Task: estimate the r²SCAN result for the (110) face of cubic HfPtSi [F-43m] (slab: large).
Answer: adsorption energy E_ads of O at the r2SCAN level -2.56 eV

Q: What does r²SCAN+rVV10 give for rhombohedral Er8Eu7SrTe16 [R-3m]?
A: The cell volume per atom is 30.6 Å³ per atom.

Q: What does HSE06 give for triclinic Ge8Se7Te [P-1]?
A: The calculated electronic band gap is 1.30 eV.

Task: estimate the r²SCAN, against HSE06's band edges result for interstitial Cu in Cd2B2O5 [P-1].
Answer: position of the defect's donor level below E_CBM 0.18 eV, distance of the deepest charge transition level from the closer band edge 1.60 eV and acceptor level position above Ev 4.18 eV

Q: What does r²SCAN give for the (010) surface of perovskite SrIrO3 [Pnma] (slab: large)?
A: The adsorption energy E_ads of H at the r2SCAN level is -1.04 eV, the r²SCAN adsorption energy of CH3 is -0.40 eV and the r2SCAN adsorption energy of H relative to that of CH3 is -0.63 eV.

Task: estimate the r²SCAN result for triclinic GaNaTe2 [P1] (no spin).
Answer: crystal density 4.37 g/cm^3 and energy of cohesion 2.77 eV per atom

Q: What does r²SCAN give for monoclinic Cu2S2SeZr [C2/m]?
A: The net spin moment is 0.00 μB/atom.

Q: What does r²SCAN give for monoclinic Sc3Se2Si [C2/c] (remark: 100% if the elements aren't told apart)?
A: The fraction of the Wulff shape covered by the predominant {hkl} family is 67 %.

Task: estimate the r²SCAN result for the (01-12) face of gamma2-Al8Mn5.
Answer: surface formation energy 1.59 J/m²

Task: estimate the r²SCAN result for Co4Ni3 [I4/mmm].
Answer: net spin moment 1.37 μB/atom

Task: estimate the r²SCAN+rVV10 result for fluorite-type PtAl2 [Fm-3m].
Answer: K0 145 GPa

Task: estimate the r²SCAN result for the (120) surface of Cd5TeS4 [I-4].
Answer: surface formation energy 0.40 J/m²

Task: estimate the r²SCAN result for tetragonal Al2BiSb [I-42d].
Answer: crystal density 5.19 g/cm^3, formation energy ΔEcp relative to the most competing phases 3 meV/atom and energy of cohesion 3.14 eV per atom

Measurements on Ba2GeSe4 (P21/m) find a volume of 30.72 Å³/atom (diffraction).
Q: What does r²SCAN+rVV10 give for monoclinic Ba2GeSe4 [P21/m]?
A: The cell volume per atom is 30.8 Å³ per atom.

Task: estimate the r²SCAN result for orthorhombic AsIn3O7 [C2221].
Answer: net spin moment 0.00 μB/atom

In the lab, LiNbO6W (P-421m) shows a volume of 11.29 Å³/atom (diffraction).
Task: estimate the r²SCAN result for α-LiNbO6W.
Answer: cell volume per atom 11.3 Å³ per atom

Task: estimate the r²SCAN result for C at an interstitial site (C_i) in monoclinic S7Sc5 [C2/m].
Answer: binding energy Eb of one inserted C atom -3.03 eV, relaxation volume of one C interstitial 15.0 Å^3 and change in the cell's net magnetic moment due to a single carbon interstitial 0.00 μ_B

Q: What does r²SCAN+rVV10 give for rhombohedral OSc2 [R-3m]?
A: The enthalpy of formation is -2.09 eV per atom.

Q: What does r²SCAN give for rhombohedral Cu5Rh3 [R-3m]?
A: The K0 is 196 GPa.

Q: What does HSE06 with spin-orbit coupling where it matters, at 300 K give for Ti2Sn3O10 [Cmm2]?
A: The HSE06 electron DOS mass is 1.37 m0.

Q: What does r²SCAN give for Cu2HfSn [P63/mmc]?
A: The crystal density is 10.63 g/cm^3, the formation energy ΔEcp relative to the most competing phases is -3 meV/atom, the energy of cohesion is 4.57 eV per atom and the electronic DOS g(EF) is 0.20 per eV per atom.

Q: What does rev-vdW-DF2 give for α-PtO2 [P-3m1]?
A: The cell volume per atom is 11.8 Å³ per atom.

Q: What does r²SCANh give for Ba12Sr4Ti15SnO48 [R3m]?
A: The enthalpy of formation is -3.38 eV per atom.

Q: What does r²SCAN give for triclinic BaO12Pb2S3 [P1]?
A: The cell volume per atom is 13.7 Å³ per atom.

Q: What does r²SCAN give for double perovskite CeIrO6Sr2?
A: The crystal density is 7.10 g/cm^3, the formation energy ΔEcp relative to the most competing phases is 15 meV/atom, the energy of cohesion is 5.81 eV per atom and the electronic DOS g(EF) is 0.16 per eV per atom.

Q: What does r²SCAN give for the (10-1) surface of Th3RuTe2 [C2/m]?
A: The work function φ is 3.31 eV.

Q: What does the RPA on formation and cohesion (on r²SCAN's orbitals) give for A15 Mo3Sn [Pm-3n] (remark: from white Sn)?
A: The ΔEf^RPA is -0.03 eV per atom.

Q: What does r²SCAN give for rhombohedral COZr6 [R32]?
A: The K0 is 129 GPa.

Q: What does HSE06 give for monoclinic I2OSn2 [C2/m]?
A: The net spin moment is 0.00 μB/atom.

Q: What does r²SCAN+U give for monoclinic Mo8O32VZr7 [C2]?
A: The enthalpy of formation is -2.80 eV per atom.

Q: What does HSE06 give for rhombohedral Ag8Te6Zr [R-3]?
A: The calculated minimum direct band gap is 0.48 eV and the calculated Eg (with SOC) is 0.22 eV.

Q: What does r²SCAN give for the (211) face of antiperovskite InNTm3?
A: The work function φ is 2.97 eV.